Simulation summary

At the DFT-PBE level, WTaSi4 (Cmmm) shows a volume of 14.2 Å³/atom.
According to DFT (LDA), W4S3Se4Te (Cm) has a volume of 19.5 Å³/atom.
At the DFT-r2SCAN level, InGa2AlP4 (C2) shows a volume of 21.6 Å³/atom.
According to DFT-PBEsol, Zn4SeS3 (P-43m) has a volume of 20.5 Å³/atom.
At the MACE-MPA-0 (machine-learned potential) level, MgCd2ZnS3O (Pm) shows a volume of 22.0 Å³/atom.
At the MACE-MPA-0 (machine-learned potential) level, KPb (P4/mmm) shows a volume of 36.9 Å³/atom. As measured, KPb (I41/acd) has a volume of 39.21 Å³/atom (diffraction).
According to DFT (LDA), BaSr3Cl8 (Pm-3m) has a volume of 27.4 Å³/atom.
According to PBE+U, scheelite lutetium orthovanadate has a volume of 11.8 Å³/atom. Experiment gives LuVO4 (I41/amd) a volume of 12.80 Å³/atom (298 K, diffraction).